crystal  symmetry  system  functional  remark  result  expt.
Al3AsSb2  No. 156  -3% [0001] uniaxial strain  PBEsol  -  elastic strain energy 7.685 meV per atom; uniaxial tensile stress (negative in compression) -2.955 GPa  -
anatase TiO2  No. 141  -1% (001) biaxial strain  PBEsol  without LO-TO splitting  highest phonon wavenumber at q = 0 (without LO–TO splitting) 645 1/cm  unstrained TiO2 (anatase, I41/amd): highest zone-centre phonon 639 cm⁻¹ (powder, Raman)
ordered W0.25Mo0.75N  No. 187  -  PBEsol  -  unit-cell parameter a 2.835 Å; c-axis lattice parameter 11.34 Å; crystal density 11.11 g/cm3; mean distance to the closest neighbouring atom 2.141 Å  -
half-Heusler ScAuSn  -  -  WC  -  V/N 22.2 Å3/atom  volume 22.04 Å³/atom (diffraction)